Computed values

With DFT-PBEsol, we obtain for rhombohedral MoHf4 in R-3m, rhombohedral a lowest optical-branch frequency at the BZ center (negative for an imaginary mode) of 75.04 1/cm, an ab-plane electron-phonon resistivity at 300 K of 48.98 μΩ cm, an e-ph resistivity at 300 K (I ∥ c) of 42.70 μΩ cm, an electron-phonon coupling constant λ of 0.624 and an electronic mean free path ℓ at 300 K of 3.667 nm.
Calculations on Ti4CdC2P in P-6m2 (on the lattice of Ti4InC2P) with DFT-r2SCAN yield a N(E) within ~0.2 eV of EF of 0.561 states/eV per atom.
With TM, we obtain for monoclinic Al2PAs in C2/m, monoclinic (remark: doubtful: it includes the strain energy of another functional's geometry) a formation energy from the elements of -0.17 eV/atom.
Calculations on orthorhombic Ga2CuAsSeS in C2221, orthorhombic with LDA+U yield a me* of 0.06 m₀.
With PET-OMAD-S (machine-learned potential), we obtain for trigonal ZrTaC in P3m1, trigonal (remark: without LO-TO splitting) an ω_max(Γ) of 609 1/cm.
When CdTe (F-43m) is measured, the shear modulus is 14.2 GPa, the Poisson's ratio is 0.4, the longitudinal speed of sound is 3.08 km/s and the Debye temperature is 164 K (from elastic constants). When CdTe (zincblende, F-43m) is measured, the Young's modulus is 37 GPa and the transverse speed of sound is 1.7 km/s (300 K). With DFT-PBEsol, we obtain for orthorhombic CdTe (cadmium(II) telluride) in Cmc21, orthorhombic a VRH shear modulus G of 13.61 GPa, an aggregate Young's modulus Y (VRH) of 36.79 GPa, a Poisson's ratio from the Hill-averaged bulk and shear moduli of 0.352, an isotropic aggregate VP of 3.198 km/s, a transverse acoustic velocity vT in polycrystalline form of 1.529 km/s and a Debye temperature from elastic constants of 157.7 K.
Calculations on Ba2CN2Br2 in C2/m with r2SCAN+D4 (remark: without LO-TO splitting) yield an ω_max(Γ) of 2006 1/cm.
In experiments on ZnSnP2 (chalcopyrite, I-42d), the band gap is 1.45 eV (300 K, direct, undoped). With HLE17, we obtain for tetragonal ZnSnP2 (zinc tin diphosphide) in P-4m2, tetragonal a computed energy gap of 0.91 eV.
Experimentally, unstrained Ga2Se2Te (I41md) has a volume of 28.26 Å³/atom (diffraction). Calculations on Ga2Se2Te in I41md (+0.5% uniaxial strain along [001]) with DFT-PBEsol yield a volume of 28.3 Å3/atom.
With GAM, we obtain for orthorhombic ScVO4 (scandium orthovanadate) in Cmcm, orthorhombic (remark: doubtful: it includes the strain energy of another functional's geometry) a formation energy from the elements of -2.50 eV/atom.
Calculations on hexagonal InMn in P6/mmm, hexagonal with HISS yield a computed energy gap of 0.00 eV.
With MS-PBEl, we obtain for Cs2AgAuTiS4 in C222 (at 2 GPa) a volume of 27.0 Å3/atom.
With DFT-r2SCAN, we obtain for monoclinic VMg3O4 in P2/c, monoclinic (-1.2% biaxial strain in the (100) plane) a lowest optical-branch frequency at the BZ center (negative for an imaginary mode) of 206.3 1/cm.
Calculations on CaRu2Zn2B in P4/mmm with DFT-r2SCAN yield a ρλ along the c-axis of 14.80 10⁻¹⁶ Ω m².
With DD-RSH-CAM, we obtain for Pb3GeO4 in I4mm a computed minimum direct energy gap of 3.159 eV.
With DFT-PBEsol, we obtain for BeCd2S3 in P3m1 a formation energy from the elements of -0.68 eV/atom.
Calculations on 1T-tantalum disulphide in P-3m1, trigonal (+2.4% biaxial strain in the (0001) plane) with GW (G0W0@PBEsol) yield a computed energy gap of 0.00 eV.
With SG4, we obtain for trigonal WMoSi2C4 in P3m1, trigonal a formation energy from the elements of 0.21 eV/atom.
In experiments on Al0.5In0.5N (alloy, wurtzite, P63mc), the optical gap is 2.56 eV (film, sputtered on sapphire, degenerate n-type 10^20-10^21 cm-3, Burstein-Moss shifted). With GW (G0W0@PBE), we obtain for InAlN2 in R3m a computed minimum direct energy gap of 1.731 eV.
Calculations on rhombohedral BiSb3STe5 in R3m, rhombohedral with DFT (LDA) yield a volume of 29.8 Å3/atom.
Calculations on tetragonal Li2KBN2 in I4/mmm, tetragonal with DFT-r2SCAN yield a me* of 0.51 m₀.
With mBEEF, we obtain for orthorhombic TlRb2NO4 in Imm2, orthorhombic a formation energy from the elements of -0.89 eV/atom.
Calculations on CdHgZn2Te4 in P3m1 with DFT (LDA) yield a volume of 30.5 Å3/atom.
Calculations on tetragonal SnSi7 in I-42m, tetragonal with MACE-MPA-0 (machine-learned potential) yield a volume of 22.2 Å3/atom.
With DFT-HSE06, we obtain for monoclinic IrFe5 in C2/m, monoclinic a volume of 12.8 Å3/atom.
Calculations on SrMgZnGa2 in I-4m2 (at 1 GPa) with DFT-HSE06 yield a lowest optical-branch frequency at the BZ center (negative for an imaginary mode) of 94.69 1/cm.
With vdW-DF-cx, we obtain for hexagonal Pt6SrB2 in P6/mmm, hexagonal (remark: doubtful: it includes the strain energy of another functional's geometry) a formation energy from the elements of -0.50 eV/atom.
Calculations on trigonal Zn4SSe3 in P3m1, trigonal with HISS+SOC yield a computed energy gap of 2.84 eV.
Calculations on rhombohedral Cu2TeI6 in R-3, rhombohedral with r2SCAN+D3(BJ) yield a volume of 35.3 Å3/atom.
Calculations on hexagonal NiRu5 in P-6m2, hexagonal (+2.4% uniaxial strain along [1-100]) with DFT-PBEsol yield a volume of 13.1 Å3/atom.
With DFT-r2SCAN, we obtain for monoclinic Sn2Cd2P3Sb in C2, monoclinic a mass density of 5.086 g/cm3, a ⟨dNN⟩ of 2.577 Å, an a-axis lattice constant of 13.33 Å, a lattice constant b of 6.060 Å, a c-axis lattice parameter of 6.122 Å and a β (conventional cell) of 116.6 deg.
With DFT-PBEsol, we obtain for Sr2Ir3Au in R-3m a formation energy from the elements of -0.28 eV/atom.